First-principles data

At the r2SCAN meta-GGA level, Mo₃NbN₄ (space group P2/m) (-1.5% strain along [001], no Poisson relaxation) shows a ⟨dNN⟩ of 2.168 Å, a shortest N nearest-neighbour distance of 2.159 Å and a distance from N to its farthest first-shell neighbor of 2.187 Å.
At the PW91 level, PtZrPb₃S₇ (space group I4mm) shows a computed E_gap of 0.0 eV.
According to DFT-LDA, 4H-Ge has an elastic stiffness coefficient c44 of 39.20 GPa.
According to DFT (PBE), a 2D sheet of GeBi₂Se₂Te₂ (in-plane uniaxial ε = +1%, ⊥ shortest lattice translation) (remark: doubtful) has a vacuum work function of 4.5 eV.
At the PBE+rVV10L level, MoSTe (space group R3m) shows a V/N of 21 Å³ per atom.
At the GW (G₀W₀@PBE) level, LiF (space group Fm-3m) shows a computed Eg^dir of 13.85 eV. When it is measured, the band gap is 14.2 eV.
At the rigid-ion Morse (force field) level, SnGe2O6 (space group C222) shows a V/N of 19 Å³ per atom.
At the PET-OMat-S (machine-learned potential) level, Mg₄SSe₂Te (space group Pm) shows a V/N of 28 Å³ per atom.